Computed values

PbPtN (space group P42/mmc) by SevenNet-l3i5 (machine-learned potential) -> lowest optical phonon at the zone centre (negative if imaginary) -26.21 cm⁻¹
Cu3AsS3Se (space group Cm), -0.75% biaxial strain in the (010) plane by hybrid DFT (HSE06) (remark: doubtful) -> calculated smallest direct gap 0.724 eV
Ti4N2O5 (space group I4cm) by MACE-MPA-0 (machine-learned potential) (remark: without LO-TO splitting) -> highest zone-center phonon 666 cm-1
SnPt2Se6 (space group C2/m) by HSE06+D3(BJ) -> calculated smallest direct gap 1.564 eV, hole mass (harmonic mean over directions) 0.431 m_e
ZrTiO4 (zirconium titanate) (space group Pmmm), -1.2% strain applied along the [010] axis by PBE0 -> calculated smallest direct gap 4.190 eV [experimental value: unstrained ZrTiO4 (alloy, Pbcn): band gap = 3.65 eV (diffuse reflectance at room temperature)]
Cu2BiMnSe4 (space group I-42m), cell parameters taken from Cu2InMnSe4 by MS-PBEl -> density of states within about 0.2 eV of the Fermi level 0.309 states/eV per atom, spin polarisation near the Fermi level 84.88 %, largest spin moment on one atom 3.942 μB
TiNiAl6 (space group C2), -0.8% strain applied along the [100] axis by hybrid DFT (HSE06) -> calculated band gap 0.00 eV
Pd6Se (space group R-3m), +2% uniaxial strain along [1-100] by GFN1-xTB (tight binding) -> volume 15.7 Å³/atom
KLiZnO2 (space group C2/m), +3.6% strain applied along the [001] axis by hybrid DFT (HSE06) -> calculated smallest direct gap 3.859 eV
InAl4P4Sb (space group Imm2), cell parameters taken from InAl4P4As by DFT-PBEsol -> bulk modulus 91 GPa
RuAl2 (space group I4/mmm), -1% strain applied along the [110] axis by DFT (r2SCAN) -> energy relative to the unstrained cell 1.446 meV/atom, uniaxial stress, positive in tension -3.290 GPa
Zr2PdPtGe2 (space group Pmc21) by MACE-MPA-0 (machine-learned potential) -> lowest optical phonon at the zone centre (negative if imaginary) 74.64 cm⁻¹
Mg4Hg2STe5 (space group P3m1) by DFT-PBEsol -> density of states within about 0.4 eV of the Fermi level 0.310 states/eV per atom
NbAs (niobium arsenide) (space group I41md), -0.75% strain applied along the [110] axis by BEEF-vdW -> energy relative to the unstrained cell 0.934 meV/atom, uniaxial stress, positive in tension -2.210 GPa
BaSn2Te3 (space group P-3m1) by PET-MAD-S 1.6 (machine-learned potential) -> volume 36.2 Å³/atom
NbC (niobium carbide) (space group P-6m2) by hybrid DFT (HSE06) -> density of states within about 0.2 eV of the Fermi level 0.651 states/eV per atom, mean Fermi velocity 4.337 10⁵ m/s, shear modulus (Hill average) 100.5 GPa, Young's modulus (Hill average) 270.8 GPa, elastic constant C11 501.8 GPa, elastic constant C12 180.5 GPa [experimental value: NbC (Fm-3m): shear modulus = 198 GPa (room-temperature experiment of Brown et al. 1966), Young's modulus = 580 GPa]
Sn2ZnO3 (space group P21/m) by r2SCAN+rVV10 -> formation energy -1.36 eV/atom
Be4FeGe (space group F-43m), cell parameters taken from Be4FeSi by PET-OMat-S (machine-learned potential) -> longitudinal speed of sound in a polycrystal 8.558 km/s, transverse speed of sound in a polycrystal 5.303 km/s, elastic Debye temperature 857.5 K
rock-salt yttrium nitride (space group Fm-3m) by MS2 -> calculated smallest direct gap 0.803 eV [experimental value: smallest direct gap = 1.45 eV (powder, optical absorption edge)]
C6H8P2 (space group P21/c) by rVV10 -> volume 10.3 Å³/atom
C5H8NO3PS (space group P21/c), at 1.5 GPa by TASK (remark: doubtful) -> hole mass (harmonic mean over directions) 4.521 m_e
Sr2PbO4 (strontium orthoplumbate) (space group I4/mmm), cell parameters taken from Sr2SnO4 by hybrid DFT (HSE06) -> calculated smallest direct gap 3.758 eV [experimental value: Sr2PbO4 (Pbam): optical gap = 1.75 eV (roughly, at room temperature, by diffuse reflectance, on a powder)]
Ca3Sc2O6 (space group I4/mmm), cell parameters taken from Ca3Ga2O6 by hybrid DFT (HSE06) -> mean distance to the nearest neighbour 2.022 Å, mean distance from the Sc site to its 5 nearest neighbours 1.942 Å
Rb2MoBr5I (space group I4mm) by DFT (r2SCAN) -> calculated band gap 0.00 eV
Co3Pd2Ge3 (space group P3m1) by r2SCAN+rVV10 (remark: doubtful) -> formation energy 0.07 eV/atom
Li2RuO3 (lithium ruthenate) (space group C2/c), C2 site ordering, fraction of unlike pairs = 56% by DFT (r2SCAN) -> formation energy -1.76 eV/atom
C4H5BrN2O (space group P-1), -2% isotropic strain within the (001) plane by r2SCAN+D3(BJ) -> hole mass (harmonic mean over directions) 3.062 m_e, energy relative to the unstrained cell 0.608 meV/atom, mean in-plane stress, positive in tension -0.508 GPa
Mg4Au3In (space group R-3m) by DFT (r2SCAN) -> volume 18.5 Å³/atom
SrCaAu4Sn4 (space group P4mm) by PET-OMat-S (machine-learned potential) (remark: without LO-TO splitting) -> highest zone-center phonon 175 cm-1
Mn7Sn (space group Fm-3m) by DFT (r2SCAN) -> magnetic moment 3.37 μB/atom
FeZn6 (space group Fm-3m) by DFT (r2SCAN) -> volume 14.5 Å³/atom
NbTaInC (space group P-3m1) by DFT (LDA) -> density of states within about 0.2 eV of the Fermi level 0.436 states/eV per atom